First-principles data

Compound & Space group & Case & Theory & Remark & V/N [Å³/atom] & measured \\
\hline
trigonal Sn$_4$V$_4$Co$_3$ & P3m1 & - & SevenNet-0 (machine-learned potential) & - & 15.8 & - \\
cubic vanadium carbide & - & - & LDA & - & 8.6 & volume 9.14 Å³/atom (diffraction) \\
tetragonal Zn$_5$S$_4$Te & I-4m2 & +1.5% (001) biaxial strain & PBEsol & - & 21.0 & - \\
orthorhombic TiZr$_5$N$_6$ & Pmmm & -2% (001) biaxial strain & PET-OMat-S (machine-learned potential) & - & 11.5 & - \\
cubic SnOS & P2$_1$3 & - & optB88-vdW & - & 16.8 & - \\
triclinic CrBr$_2$ (chromium(II) bromide) & P-1 & +1% (001) biaxial strain & SevenNet-l3i5+D3(BJ) (machine-learned potential) & - & 26.3 & - \\
alpha-Ti & P63/mmc & - & vdW-DF-cx & - & 16.9 & volume 17.64 Å³/atom (diffraction) \\
rhombohedral Pb$_5$C$_4$Ge & R3m & under 2 GPa & MACE-MPA-0 (machine-learned potential) & - & 20.4 & - \\
tetragonal Sn$_2$LaLiO$_6$ & P4/mmm & - & PBE & - & 13.5 & - \\
rock-salt germanium selenide & Fm-3m & - & PBEsol & - & 21.4 & GeSe (Pnma): volume 22.91 Å³/atom (diffraction) \\
hexagonal Co$_6$HfGe$_6$ & P6/mmm & [11-20] axis strained uniaxially by -1% & PBEsol & - & 12.6 & - \\
PbSi2CGe2 & P3m1 & - & PET-OMAD-S (machine-learned potential) & - & 18.2 & - \\
orthorhombic BeCd$_3$Se$_4$ & Cmmm & - & PET-OMat-S (machine-learned potential) & - & 22.4 & - \\
hexagonal ZnSiN$_2$ (zinc silicon nitride) & P-6m2 & - & PBE+D3(BJ) & - & 11.5 & - \\
monoclinic PtSnSSe$_3$ & Pm & - & r2SCAN+D3(BJ) & - & 22.8 & - \\
Cd3Ti & Fm-3m & at 8 GPa & PBE & - & 18.3 & - \\
cubic BN (boron nitride) & F-43m & under 1.5 GPa & optB88-vdW & - & 6.0 & BN (F-43m) at ambient pressure: volume 5.91 Å³/atom (diffraction) \\
monoclinic GaInScN$_3$ & Cm & - & LDA & - & 13.4 & - \\
Ti2VMoS8 & P3m1 & - & PBE+D3(BJ) & - & 17.6 & - \\
TaNbO5 & Pmn21 & -1.5% biaxial strain in the (010) plane & PET-MAD-S 1.6+D3(BJ) (machine-learned potential) & - & 13.5 & - \\
H2PbRu2As2O10 & C2/m & - & PET-OMat-S (machine-learned potential) & not the ground state & 12.2 & - \\
cubic Al$_2$BiLuO$_6$ & Fm-3m & under 6 GPa & MACE-MPA-0 (machine-learned potential) & - & 10.2 & - \\
greenockite (cadmium sulfide) & - & [11-20] axis strained uniaxially by -1% & PBE+D3(BJ) & - & 25.1 & unstrained CdS (P63mc): volume 25.12 Å³/atom (diffraction) \\
tetragonal Ca$_2$Na$_4$CS$_2$ & P4/mmm & - & PET-OMat-S (machine-learned potential) & - & 23.1 & - \\
rhombohedral ZrSrN$_2$ & R-3m & - & LDA & - & 13.9 & - \\
trigonal Bi$_6$TeSe$_5$ & P3m1 & -1% (0001) biaxial strain & PBE+D3 & - & 30.6 & - \\
monoclinic SnGe$_2$Si & Cm & [100] axis strained uniaxially by +1.5% & PBE & - & 26.1 & - \\
RbAu5 & P6/mmm & - & MACE-MPA-0 (machine-learned potential) & - & 22.9 & volume 21.30 Å³/atom (diffraction) \\
cubic perovskite potassium niobate & - & [111] axis strained uniaxially by -0.8% & PBE & - & 12.9 & unstrained KNbO3 (P4mm): volume 12.98 Å³/atom (diffraction) \\
L12 Cu$_3$Pt & - & - & PET-OMAD-S (machine-learned potential) & - & 12.3 & - \\
hexagonal Zn$_3$YPAs$_2$ & P-6m2 & - & PET-OMAD-S (machine-learned potential) & - & 25.3 & - \\
monoclinic GeSi$_3$O$_8$ & C2/m & - & r²SCAN & - & 8.2 & - \\